DFT (r2SCAN) predicts that an atomically thin sheet of ScGe2SbSe5 [P3m1, No. 156] (1 layer thick) (remark: doubtful: it includes the strain energy of another functional's geometry) has a formation energy per atom of -0.65 eV per atom.
DFT (PBE) gives C2Si3 [Cm, No. 8] a formation energy per atom of 0.51 eV per atom.
DFT (LDA) gives LiBiCl4 [C2/m, No. 12] a formation energy per atom of -1.51 eV per atom.
DFT (PBE) predicts that CsKZnS2O6 [R3m] has a formation energy per atom of -1.48 eV per atom.
MACE-MPA-0 (machine-learned potential) gives an atomically thin sheet of GaSbTe3 [R3m, No. 160] (1 layer thick) (remark: doubtful: it includes the strain energy of another functional's geometry) a formation energy per atom of -0.16 eV per atom.
DFT (LDA) predicts that Cd3Ga2GeO8 [Cm, No. 8] has a formation energy per atom of -1.70 eV per atom.
r2SCAN+rVV10 predicts that SrPt5 [P6/mmm, No. 191] (remark: doubtful: it includes the strain energy of another functional's geometry) has a formation energy per atom of -0.58 eV per atom.
DFT (LDA) gives InAlAs2 [P3m1, No. 156] a formation energy per atom of -0.32 eV per atom.
PET-OMat-S (machine-learned potential) predicts that an atomically thin sheet of Fe2PBr [P4mm, No. 99] (1 layer thick) (remark: doubtful: it includes the strain energy of another functional's geometry) has a formation energy per atom of -0.09 eV per atom.
DFT (r2SCAN) predicts that Ga2O3 [Ia-3] has a formation energy per atom of -2.05 eV per atom. Experimentally, Ga2O3 (C2/m) has a formation enthalpy of -1080 kJ/mol (298 K).
DFT (PBEsol) predicts that TiPdZn2 [P4/mmm, No. 123] has a formation energy per atom of -0.36 eV per atom.
DFT (r2SCAN) predicts that Ga5P3As2 [R3m, No. 160] has a formation energy per atom of -0.49 eV per atom.
DFT (PBE) gives Ag3NbS4 [P-43m, No. 215] a formation energy per atom of -0.50 eV per atom.
DFT (PBEsol) predicts that VCr3B3C [Amm2] has a formation energy per atom of -0.49 eV per atom.
PBE+D3(BJ) predicts that L12 Ag3In (remark: doubtful: it includes the strain energy of another functional's geometry) has a formation energy per atom of -0.04 eV per atom.
rVV10 gives θ-Al2Cu (remark: doubtful: it includes the strain energy of another functional's geometry) a formation energy per atom of -0.13 eV per atom. As measured, Al2Cu (I4/mcm) has a formation enthalpy of -9.75 kcal/mol (298 K).
PET-OMat-S (machine-learned potential) gives Si4SnGe3 [P-43m, No. 215] a formation energy per atom of 0.08 eV per atom.
PET-MAD-S 1.6 (machine-learned potential) gives W5Mo [Cmmm, No. 65] a formation energy per atom of 0.00 eV per atom.
DFT (r2SCAN) gives MgTiAgTl [F-43m] a formation energy per atom of 0.06 eV per atom.
r2SCAN+rVV10 predicts that WMo3O12 [Amm2] has a formation energy per atom of -2.14 eV per atom.
DFT (PBE) gives Na2TaNbO6 [R-3, No. 148] a formation energy per atom of -2.57 eV per atom.
LAK gives Sr2Ir3O8 [R-3m, No. 166] (remark: doubtful: it includes the strain energy of another functional's geometry) a formation energy per atom of -1.67 eV per atom.
DFT (PBE) predicts that SnHfO3 [R-3, No. 148] (remark: doubtful: it includes the strain energy of another functional's geometry) has a formation energy per atom of -2.57 eV per atom.
DFT (PBE) gives In2GaAl3P5N [P31m] a formation energy per atom of -0.41 eV per atom.
DFT (r2SCAN) gives Mg2SnZn9O12 [P31m, No. 157] (remark: doubtful: it includes the strain energy of another functional's geometry) a formation energy per atom of -1.78 eV per atom.
PET-OMat-S+D3(BJ) (machine-learned potential) predicts that Sb4Se3SI4 [Pm] has a formation energy per atom of -0.49 eV per atom.
rVV10 predicts that FeB-type TiSi [Pnma] (remark: doubtful: it includes the strain energy of another functional's geometry) has a formation energy per atom of -0.66 eV per atom. As measured, it has a formation enthalpy of -164.6 kJ/mol (298 K).
r2SCAN+D4 predicts that Sb4SeS5 [Cm, No. 8] (remark: doubtful: it includes the strain energy of another functional's geometry) has a formation energy per atom of -0.29 eV per atom.
SCAN gives Li6Ta2NbO6 [P-31m, No. 162] (remark: doubtful: it includes the strain energy of another functional's geometry) a formation energy per atom of -1.84 eV per atom.
PET-OMat-S (machine-learned potential) predicts that β-tin-type indium antimonide [I-4m2, No. 119] has a formation energy per atom of -0.01 eV per atom. Measurements on InSb (F-43m) find a formation enthalpy of -30.5 kJ/mol.
DFT (PBE) gives RhPt [P4/mmm, No. 123] (remark: doubtful: it includes the strain energy of another functional's geometry) a formation energy per atom of 0.00 eV per atom.
SevenNet-0 (machine-learned potential) gives Hf5NbN6 [C2/m] a formation energy per atom of -1.67 eV per atom.